Calculated properties

Within rMS-RPBEl, MgNbZnNi (F-43m) is found to have a formation energy of -0.04 eV per atom. Experimentally, unstrained Mn2FeGa (tetragonal Heusler (D0_22-type), I4/mmm) has a saturation moment per atom of 0.1775 μB (5 K, magnetometry). inverse Heusler Mn$_2$FeGa (No. 216) ((001)-plane biaxial strain: -3%, cell clamped out of plane) was studied in DFT-r2SCAN, where its net magnetic moment equals 1.76 μB per atom. BaZn (R-3m) was studied in DFT-HSE06, where its calculated band gap equals 0.00 eV. Zr$_3$CuAu$_2$Ga$_3$Sn$_3$ (No. 2) was studied in PET-MAD-S 1.6 (machine-learned potential), where its volume equals 18.7 Å³ per atom.